{"formula": "ordered Sn1.5Ge0.5N", "sg": "P63/mmc, no. 194", "xc": "MACE-MPA-0 (machine-learned potential)", "energy of formation [eV per atom]": 0.4}
{"formula": "DyNiSb", "sg": "F-43m", "experiment": "volume = 20.92 Å³/atom (diffraction)", "xc": "PET-OMat-S (machine-learned potential)", "volume [Å³ per atom]": 21}
{"formula": "Pb3S2Se", "sg": "P63/mmc, no. 194", "xc": "DFT (LDA)", "remark": "doubtful: it includes the strain energy of another functional's geometry", "energy of formation [eV per atom]": -0.4}
{"formula": "PbCd2S3", "sg": "P3m1, no. 156", "xc": "DFT-HSE06", "volume [Å³ per atom]": 29}
{"formula": "alpha-nickel(II) molybdate", "sg": "C2/m, no. 12", "case": "(100) plane strained biaxially by +2.4%", "xc": "r2SCAN+rVV10", "remark": "doubtful", "mean electron mass [electron masses]": 1.92}
{"formula": "Sc2CrNi9", "sg": "P4/mmm, no. 123", "case": "+1% [001] uniaxial strain", "xc": "DFT-PBEsol", "density of states within about 0.4 eV of the Fermi level [states/eV per atom]": 0.859, "spin polarisation near the Fermi level [%]": 30.12, "largest spin moment on one atom [μB]": 1.161, "energy relative to the unstrained cell [meV/atom]": 0.544, "uniaxial stress, positive in tension [GPa]": 1.691}
{"formula": "Mn5Ni", "sg": "Amm2, no. 38", "xc": "SevenNet-0 (machine-learned potential)", "volume [Å³ per atom]": 11}
{"formula": "Sr2AgO2I", "sg": "R-3m, no. 166", "xc": "DFT-r2SCAN", "mean electron mass [electron masses]": 0.60}
{"formula": "HfZrMo4O16", "sg": "C2, no. 5", "case": "ε_biax = +1% in the (001) plane, all other strains zero", "xc": "DFT-PBEsol", "theoretical smallest direct gap [eV]": 2.943}
{"formula": "U2Ni2In", "sg": "P4/mbm", "xc": "DFT-PBEsol", "density of states within about 0.2 eV of the Fermi level [states/eV per atom]": 2.386, "spin polarisation near the Fermi level [%]": 69.43, "largest spin moment on one atom [μB]": 1.025}
{"formula": "CdPbSeTe", "sg": "P4/nmm, no. 129", "case": "pressurized to 3 GPa", "xc": "MS-B86bl", "remark": "doubtful", "reflectance at 589 nm [%]": 55.54, "refractive index at 589 nm": 4.968, "extinction coefficient at 589 nm": 3.014}
{"formula": "GaB4P5", "sg": "R3m, no. 160", "xc": "DFT-HSE06", "remark": "doubtful: it includes the strain energy of another functional's geometry", "energy of formation [eV per atom]": -0.3}